First-principles data

MS-PBEl run on calcium platinum boride CaPt3B2 (space group P6/mmm) finished: near-Fermi-level density of states (DOS, window half-width ≈ 0.2 eV) = 0.268 states/eV per atom
PBEsol run on SnGe3 (space group R3m), +0.5% biaxial strain in the (0001) plane finished: mean atomic volume = 25.9 Å3/atom
PBEsol+DMFT run on α-VSr2O4 (space group I4/mmm), +2.4% (100) biaxial strain finished: calculated band gap = 0.00 eV; vs observed: VSr2O4 (I4/mmm): band gap 0.2 eV (film, optical conductivity)
PBEsol run on Mg-Ru-In compound Mg2RuIn3 (space group R-3m) finished: bulk modulus B = 80 GPa
r²SCAN run on magnesium carbide MgC2 (space group P4_2/mnm), +0.5% (001) biaxial strain finished: mean atomic volume = 12.8 Å3/atom
LDA run on barium copper oxide BaCu2O3 (space group Cmmm) finished: mean atomic volume = 14.3 Å3/atom
HLE16 run on Ba2CaB2Se4O2 (space group P-1) finished: calculated min. direct gap = 3.461 eV
BEEF-vdW run on ScPt2Cd (space group I-4m2), on the lattice of ScPt2In finished: near-Fermi-level density of states (DOS, window half-width ≈ 0.2 eV) = 0.411 states/eV per atom, Fermi-surface average of v_F = 5.263 10⁵ m/s
r²SCAN run on W-Mo compound W3Mo (space group Fm-3m) finished: dimensionless electron–phonon coupling λ_el-ph = 0.286, mean free path l_e of conduction electrons at 300 K = 15.79 nm
r²SCAN run on β-TaNO (space group P21/c), -0.8% biaxial strain in the (010) plane finished: wavenumber of the lowest-lying optical phonon at the Brillouin zone centre (negative if imaginary) = 129.0 cm⁻¹, ⟨ε_∞⟩ = 7.920, polarization-averaged long-wavelength refractive index = 2.814
r2SCAN+D3(BJ)-ATM run on Na2KSbS2Se2 (space group Fmm2) finished: electron effective mass m* = 0.90 mₑ
HSE06 run on niobium manganese germanide Nb2Mn3Ge (space group R-3m) finished: calculated band gap = 0.00 eV
HISS run on bismuth oxide BiO2 (space group C2/c), under uniaxial strain of +3% in the [001] direction, other dimensions fixed finished: calculated min. direct gap = 3.235 eV, total energy per atom referenced to zero strain = 7.319 meV per atom, uniaxial stress σ (positive in tension) = 5.549 GPa; vs observed: unstrained BiO2 (C2/c): optical gap 2.0 eV (at an unstated temperature)
PBEsol+SOC run on MnPbBr2I2 (space group C2/m) finished: hole effective mass (harmonic mean over directions) = 0.609 mₑ, maximum local spin moment = 4.371 μB, magnitude of the largest atomic orbital magnetic moment = 0.019 μB
r²SCAN run on hafnium titanium niobium nitride Hf2TiNbN (space group P4/mmm) finished: (ρλ)_ab = 11.84 10⁻¹⁶ Ω m², bulk resistivity × MFP, c direction = 13.02 10⁻¹⁶ Ω m², Poisson's ratio from the Hill-averaged bulk and shear moduli = 0.269, aggregate compressional wave velocity V_P = 5.382 km/s, aggregate shear-wave velocity V_S = 3.024 km/s, Θ_D (elastic) = 393.5 K
PET-OMat-S (machine-learned potential) run on gold indium copper antimonide Au2InCuSb2 (space group R3m) (remark: without LO-TO splitting) finished: top zone-centre optical mode = 158 cm⁻¹
PBEsol run on cubic GaN, [110]–[001] shear strain: +3% finished: total energy per atom referenced to zero strain = 4.884 meV per atom, σ_shear = 4.595 GPa
r²SCAN run on Ge7Si9 (space group R3m) finished: wavenumber of the lowest-lying optical phonon at the Brillouin zone centre (negative if imaginary) = 41.58 cm⁻¹, mean κ_lat (T = 300 K) = 42.86 W/(m·K), κ_ph(300 K) perpendicular to the c axis = 51.12 W/(m·K), c-axis lattice thermal conductivity at 300 K = 26.33 W/(m·K), orientation-averaged phonon thermal conductivity at 300 K for isotopically pure material = 48.81 W/(m·K)
SCAN+rVV10 run on InCuGe2O6 (space group R3) (remark: doubtful: it includes the strain energy of another functional's geometry) finished: enthalpy of formation = -1.53 eV per atom
PBEsol run on CsRbCaCl4 (space group I4mm), -2.4% biaxial strain in the (001) plane finished: wavenumber of the lowest-lying optical phonon at the Brillouin zone centre (negative if imaginary) = 30.48 cm⁻¹, ⟨ε_∞⟩ = 2.654, polarization-averaged long-wavelength refractive index = 1.629, birefringence Δn (n_e − n_o) = -0.004
DSH run on potassium tantalum oxide KTaO3 (space group Pm-3m), initial space group P4mm finished: calculated band gap = 4.22 eV; vs observed: band gap 3.5 eV (n-type)
HSE06 run on Sc-In compound Sc5In (space group P-62m) finished: mean atomic volume = 24.2 Å3/atom
PBEsol run on monoclinic Cu2SiS3 (space group Cc), +1.2% strain applied along the [001] axis finished: total energy per atom referenced to zero strain = 0.803 meV per atom, uniaxial stress σ (positive in tension) = 1.263 GPa
vdW-DF run on barium calcium nitride BaCaN12 (space group Pm) finished: electron effective mass m* = 2.65 mₑ